First-principles data

When ScGa2Cu3O6 [C2/m] is calculated with PET-MAD-S 1.6 (machine-learned potential), the transverse speed of sound in a polycrystal is 3.232 km/s and the elastic Debye temperature is 478.2 K.
When PtMoTe₄ [P3̄m1] is calculated with MACE-MPA-0 (machine-learned potential) (remark: doubtful: it includes the strain energy of another functional's geometry), the formation energy is -0.17 eV/atom.
When Al₂NbTi [Fm3̄m] (keeping the TiNbRu₂ lattice) is calculated with PBEsol, the mean Fermi velocity is 3.649 10⁵ m/s.
When L12 titanium trialuminide is calculated with LDA, the density of states within about 0.2 eV of the Fermi level is 0.597 states/eV per atom and the mean Fermi velocity is 5.170 10⁵ m/s.
We ran r²SCAN on Sr₃GeO₅ [P4̄3m] and found that its formation energy is -2.73 eV/atom.
When TiAl (δ) is measured, the formation enthalpy is -73.9 kJ/mol. We ran SevenNet-0 (machine-learned potential) on titanium aluminide [P2₁/m] and found that its formation energy is -0.42 eV/atom.
Measurements on WO3 (P4/nmm) find a = 5.25, c = 3.915 Å (α (tetragonal), phase stable 720 to 900 C). Measurements on WO3 (P21/c) find a density of 7.1369 g/cm³ (specific gravity). When WO3 [P4/nmm] is calculated with r²SCAN, the lattice constant a is 5.301 Å, the lattice constant c is 3.969 Å, the density is 6.904 g/cm³, the mean distance to the nearest neighbour is 1.817 Å and the mean distance from O to its nearest neighbour is 1.843 Å.
We ran PET-OMAD-S (machine-learned potential) on LiTi₂Sb₃ [P4̄m2] and found that its bulk modulus is 83 GPa.
When MoV₂O₈ [Cmm2] (+2% biaxial strain in (001), no Poisson relaxation) is calculated with PBEsol, the lowest optical phonon at the zone centre (negative if imaginary) is -175.6 cm⁻¹.
In experiments on MoSe2 (R3m), the optical gap is 1.54 eV (nanostructure, 1 layer, photoluminescence). We ran rev-vdW-DF2 on 3R-molybdenum diselenide [R3m] (-0.8% uniaxial strain parallel to [0001]) and found that its calculated band gap is 0.78 eV.
When Ge₂Si₃C₃ [P3m1] is calculated with HSE06, the lowest optical phonon at the zone centre (negative if imaginary) is 62.78 cm⁻¹.
When Mg₄SeTe₃ [R3m] is calculated with HSE06, the volume is 31.8 Å³/atom.
When Mg₆SO₃Se₂ [P1] is calculated with PBEsol, the calculated band gap is 1.66 eV.
We ran TPSS on Mo₆NbV [Amm2] and found that its density of states within about 0.2 eV of the Fermi level is 0.534 states/eV per atom.
We ran PBEsol on AlGaNAs [P4̄m2] and found that its bulk modulus is 109 GPa.
When SnCuNb [P6₃/mmc] is calculated with r²SCAN, the volume is 16.9 Å³/atom.
When ZnPdRhLi [F4̄3m] is calculated with r²SCAN, the density is 8.933 g/cm³, the mean distance to the nearest neighbour is 2.571 Å, the lattice constant a is 5.938 Å and the mean distance from the Li site to its 8 nearest neighbours is 2.571 Å.
When K₂Sb₂STe₂Se [P1] is calculated with PBEsol, the hole mass (harmonic mean over directions) is 0.430 m_e, the shear modulus (Hill average) is 6.08 GPa, the Young's modulus (Hill average) is 15.87 GPa, the Poisson's ratio (Hill average) is 0.305 and the longitudinal speed of sound in a polycrystal is 2.283 km/s.
In experiments on unstrained AgAlSe2 (chalcopyrite, I-42d), the band gap is 2.55 eV. When silver aluminium selenide [P3m1] (biaxial ε∥ = -1.5%, (0001) plane) is calculated with PBEsol+D3(BJ), the calculated band gap is 0.72 eV.
We ran r²SCAN on Co₂YMg₂ [I4/mmm] (remark: without LO-TO splitting) and found that its highest zone-center phonon frequency is 323 cm-1.
When AlGeSb [R3̄m] is calculated with SG4, the formation energy is 0.11 eV/atom.
We ran HSE06 on Ga2AlIn2N5 [R3m] and found that its calculated band gap is 1.50 eV.
When CuPd₂Fe [P4/mmm] (-0.75% uniaxial strain parallel to [001]) is calculated with HSE06 (remark: doubtful: the cells may be in different spin or electronic states, so their differences needn't come from the stated change), the volume is 14.0 Å³/atom.
We ran PBEsol on Ti₂GeSi₃ [P4/mmm] and found that its density of states within about 0.4 eV of the Fermi level is 0.782 states/eV per atom.